Computed values

- TaTiRuO6 (P42nm, #102): HSE06 calculated bandgap energy 1.71 eV
- CdS (I-4m2, #119), cell parameters taken from MnS: PET-OMat-S (machine-learned potential) (remark: doubtful) elastic stiffness constant C44 17.52 GPa, Poisson's ratio from the Hill-averaged bulk and shear moduli 0.449, longitudinal sound velocity v_l (polycrystalline) 4.643 km/s, shear sound speed (polycrystalline) 1.410 km/s, elastic-constant Debye temperature T_D 169.2 K; vs experiment: unstrained CdS (P63mc): Poisson's ratio = 0.364 (isotropic average of measured elastic constants), longitudinal speed of sound = 4.5 km/s (300 K), Debye temperature = 215 K (from elastic constants, low-temperature limit, T = 0); unstrained CdS (hexagonal, point group 6mm, P63mc): transverse speed of sound = 1800 m/s (single crystal, shear mode)
- LiCoBa2N (P4/mmm, #123), cell parameters taken from Ba2CoAgN: r²SCAN elastic stiffness constant C33 215.0 GPa, elastic stiffness constant C44 17.95 GPa, Poisson's ratio from the Hill-averaged bulk and shear moduli 0.277, longitudinal sound velocity v_l (polycrystalline) 4.196 km/s, shear sound speed (polycrystalline) 2.329 km/s, elastic-constant Debye temperature T_D 268.8 K
- Pb3CdTe4 (R-3m): r²SCAN formation enthalpy -0.48 eV atom⁻¹